First-principles data

Task: estimate the HSE06@PBE result for the Ca2BaF6(10-10) surface [P-3m1] (14.0 Å thick film).
Answer: electron affinity χ 0.96 eV

Q: What does r²SCAN give for the ordered Ta0.5Nb0.5C(110) surface [P4/mmm] (6.6 Å thick film) (remark: doubtful: it includes the strain energy of another functional's geometry)?
A: The surface energy is 1.55 J/m^2.

Q: What does PBE give for ZnCaBaN2 [Cmcm]?
A: The mean atomic volume is 19.8 Å³ per atom.

Task: estimate the PBE+D4 result for the ordered Cd0.6Hg0.4Te(100) surface [I-4m2] (6.9 Å thick film).
Answer: ionisation energy 5.00 eV

Task: estimate the r2SCAN+rVV10 result for Se(I) in SbSI [Pnma] (sublattice concentration 1/8).
Answer: net spin magnetization integrated over the cell 1 Bohr magnetons and highest spin magnetic moment among all atomic sites 0.366 Bohr magnetons

Q: What does PBEsol give for NbTa2B2 [P4/mbm]?
A: The average DOS within approximately ±0.4 eV of the Fermi level is 0.295 states/eV per atom.

Task: estimate the PBE result for the (101) surface of FeO [P42/mmc] (4.9 Å film) (remark: not the ground state).
Answer: electronic DOS g(EF) 0.558 states/eV per atom, spin polarization P close to the Fermi level -85.72 % and highest spin magnetic moment among all atomic sites 2.867 Bohr magnetons

Q: What does SevenNet-l3i5+D3(BJ) (machine-learned potential) give for Ag2Na3Cl5 [C2/m]?
A: The Hill-averaged shear modulus GH is 11.98 GPa, the Hill-averaged Young's modulus is 32.28 GPa, the ν_VRH is 0.348, the aggregate compressional wave velocity VP is 3.794 km/s, the polycrystalline transverse sound velocity is 1.833 km/s and the Debye characteristic temperature from elastic data is 220.5 K.

Q: What does PBEsol give for NaC [I41/acd]?
A: The mean atomic volume is 17.6 Å³ per atom.
Measurements on it find a volume of 18.29 Å³/atom (diffraction).

Q: What does HSE06@PBE give for the (11-20) surface of Ba2OS [P3m1] (4.6 Å film)?
A: The calculated band gap Eg is 3.04 eV.

Task: estimate the PBEsol result for ordered Cd0.5Hg0.5Se0.5Te0.5 [R3m].
Answer: formation enthalpy -0.33 eV atom⁻¹

Q: What does revPBE give for TaMoTe4 [P-6m2]?
A: The average DOS within approximately ±0.4 eV of the Fermi level is 0.436 states/eV per atom.